| crystal | space group | system | experimental value | theory | remark | calculated band gap [eV] |
|---|---|---|---|---|---|---|
| V<sub>2</sub>FeTeO<sub>5</sub> | Cm | - | - | HISS | - | 0.00 |
| GaBi<sub>2</sub>SbTe<sub>6</sub> | P1 | - | - | hybrid DFT (HSE06) | doubtful: the cells may differ in a second way, such as a distortion that only some of them made, so their differences needn't come from the stated change | 0.79 |
| CoPt5Cu4 | P4/mmm | - | - | hybrid DFT (HSE06) | - | 0.00 |
| CdZn<sub>3</sub>Ca<sub>3</sub> | Imm2 | - | - | HISS | - | 0.00 |
| anti-rutile Ti<sub>2</sub>N | - | shear strain of +3% between the [110] and [001] directions | - | DFT-PBEsol | - | 0.00 |
| wurtzite-stannite Cu2CdGeS4 | Pmn21 | -0.8% uniaxial strain along [001] | unstrained Cu2CdGeS4 (orthorhombic wurtzite-like, Pmn21): band gap 2.05 eV (quoted from earlier experiment) | hybrid DFT (HSE06) | - | 1.80 |
| Au<sub>4</sub>PtCr<sub>3</sub> | P2/m | +2.4% strain applied along the [100] axis | - | hybrid DFT (HSE06) | - | 0.00 |
| gamma-InSe | R3m | -1.2% equibiaxial strain in (10-10) | unstrained InSe (γ, R3m): band gap 1.26 eV (single crystal, 300 K, direct) | rev-vdW-DF2 | doubtful: the gap is so narrow that the bands may be crossed or inverted | 0.14 |
| Pb<sub>2</sub>Mn<sub>2</sub>Ba | I4/mmm | using the BaMn<sub>2</sub>Sn<sub>2</sub> cell parameters | - | HSEsol | - | 0.00 |
| GaRh<sub>6</sub>Mo | P4/mmm | - | - | hybrid DFT (HSE06) | - | 0.00 |
| α-PbO2-type GeO<sub>2</sub> | Pbcn | - | GeO2 (rutile, P42/mnm): band gap 4.68 eV | DFT (LDA) | - | 1.70 |
| CrFe2Pd | Fm-3m | - | - | TASK | not the ground state | 0.00 |
| UNa<sub>2</sub>Br<sub>6</sub> | Fm-3m | - | - | hybrid DFT (HSE06) | doubtful | 0.00 |
| Y3GeS2 | C2/c | on the lattice of La3GeS2 | - | DFT (r2SCAN) | - | 0.00 |
| Sn<sub>3</sub>AuBa | I4mm | -2% equibiaxial strain in (001) | - | hybrid DFT (HSE06) | - | 0.00 |
| Bi<sub>2</sub>CaS<sub>4</sub> | I422 | - | - | LDA (VWN) | - | 0.34 |